Simulation summary

| formula | symmetry | case | functional | remark | result | experiment |
|---|---|---|---|---|---|---|
| intermetallic AgAl₇ | Pmmm, orthorhombic | - | GGA-PBEsol | - | density of states within about 0.2 eV of the Fermi level 0.408 states/eV per atom | - |
| GeSb₂S₄ | R3m, rhombohedral | (0001) biaxial strain, ε = -1.5% | rev-vdW-DF2 | - | energy relative to the unstrained cell 3.553 meV/atom; mean in-plane stress, positive in tension -1.574 GPa | - |
| CaMgOS | Cm, monoclinic | - | GGA-PBE | doubtful: it includes the strain energy of another functional's geometry | energy relative to the R3m order -50.16 meV/atom | - |
| Ba₂RuSnO₆ (barium ruthenium tin oxide) | Fm3̄m, cubic | - | GGA-PBE | doubtful: it includes the strain energy of another functional's geometry | formation energy -1.8 eV/atom | - |
| TaWS₂Se₂ | - | 2D slab, uniaxial strain of +1.6% in the sheet plane, transverse to the shortest primitive vector, no Poisson relaxation | GGA-PBE | - | density of states within about 0.2 eV of the Fermi level 0.431 states/eV per atom; energy relative to the unstrained cell 2.877 meV/atom; uniaxial stress, positive in tension 1.861 N/m | - |
| ordered In₀.₈Al₀.₂Sb | Imm2, orthorhombic | - | GGA-PBEsol | - | formation energy -0.1 eV/atom | - |
| Sc₂GaAlO₆ (scandium gallium aluminum oxide) | P6̄m2, hexagonal | - | GGA-PBEsol | - | lattice constant a 3.257 Å; lattice constant c 11.62 Å; density 4.397 g/cm³; mean distance to the nearest neighbour 1.939 Å | - |
| cubic SrTiO3 | Pm-3m | -4.5% biaxial strain in the (001) plane | GW (G0W0@PBE) | - | computed smallest direct gap 3.691 eV | unstrained SrTiO3 (Pm-3m): smallest direct gap 3.74 eV (photoelectrolysis quantum efficiency) |
| WP2 | Cmc21 | - | r²SCAN | - | volume 15 Å³/atom | volume 14.64 Å³/atom (diffraction) |
| WVO₄ (tungsten vanadium oxide) | Pna2₁, orthorhombic | - | PBE+U | - | volume 11 Å³/atom | - |
| NbW₂MoSe₈ (niobium tungsten molybdenum selenide) | Pmm2, orthorhombic | - | GFN1-xTB (tight binding) | without LO-TO splitting | highest zone-center phonon 301 cm-1 | - |
| LiCuIn2Te4 | I-4 | +1% biaxial strain in the (001) plane | GGA-PBEsol | - | computed band gap 0.6 eV | - |